First-principles data

YSc₂N₃ [No. 71]
functional: DFT (PBE)
V/N: 13 Å³/atom

MgTe [Fm-3m]
functional: PW91
V/N: 27 Å³/atom
experimental value: MgTe (P63mc): volume = 32.42 Å³/atom (diffraction)

Co₂CaO₄ [No. 227]
functional: DFT (PBEsol)
V/N: 11 Å³/atom

Ti₃ZrSi₄ [No. 6], (001) biaxial strain, ε = -3%
functional: DFT (PBE)
V/N: 15 Å³/atom

Ti₃Hf₄N₇ [No. 166]
functional: DFT (PBEsol)
V/N: 11 Å³/atom

Sn₄S₃Se₅ [No. 8]
functional: rev-vdW-DF2
V/N: 25 Å³/atom

alpha-alane (aluminium hydride), (101̄0) biaxial strain, ε = -0.75%
functional: DFT (PBE)
V/N: 8 Å³/atom
experimental value: unstrained AlH3 (Pnnm): volume = 9.52 Å³/atom (293 K, diffraction)

Y₂Se₂HI [No. 25]
functional: MACE-MPA-0+D3(BJ) (machine-learned potential)
V/N: 25 Å³/atom

SbB5N6 [R32]
functional: PBE+D3(BJ)
V/N: 10 Å³/atom

LiSbSe₂ [No. 166]
functional: r2SCAN+D3(BJ)
V/N: 22 Å³/atom

B20 ruthenium monosilicide
functional: DFT (PBE)
V/N: 13 Å³/atom

PbBaH₆ [No. 166], at 16 GPa
functional: DFT (PBEsol)
V/N: 10 Å³/atom

Li2HfMoO6 [R3]
functional: PET-OMAD-S (machine-learned potential)
V/N: 11 Å³/atom

BC8 elemental silicon
functional: DFT (r2SCAN)
V/N: 18 Å³/atom
experimental value: volume = 18.26 Å³/atom (diffraction)

InMn₂NaTe₄ [No. 121]
functional: DFT (PBE)
V/N: 34 Å³/atom

cubic calcium titanium oxide
functional: DFT (PBEsol)
V/N: 11 Å³/atom
experimental value: CaTiO3 (Pnma): volume = 11.18 Å³/atom (298 K, diffraction)

GaInAsSb [No. 156], (101̄0) biaxial strain, ε = -1.6%
functional: SevenNet-l3i5 (machine-learned potential)
V/N: 30 Å³/atom

Tl₈Cr₄Er [No. 139]
functional: DFT (PBE)
V/N: 24 Å³/atom

GeSi3 [R3m], +0.75% biaxial strain in the (0001) plane
functional: Tersoff (force field)
V/N: 21 Å³/atom

Ba₃P [No. 193], at 2 GPa
functional: DFT (PBEsol)
V/N: 43 Å³/atom

MoWO₆ [No. 63], (001) biaxial strain, ε = -3%
functional: DFT (LDA)
V/N: 13 Å³/atom

cubic tungstic oxide, (001) biaxial strain, ε = +3%
functional: DFT (PBEsol)
V/N: 15 Å³/atom
experimental value: unstrained WO3 (P21/c): volume = 13.24 Å³/atom (diffraction)

Sr2PdTeO6 [I4/m]
functional: PET-OMat-S (machine-learned potential)
V/N: 14 Å³/atom

CoNi2Cu2 [R3m], -0.5% biaxial strain in the (0001) plane
functional: EAM (force field)
V/N: 11 Å³/atom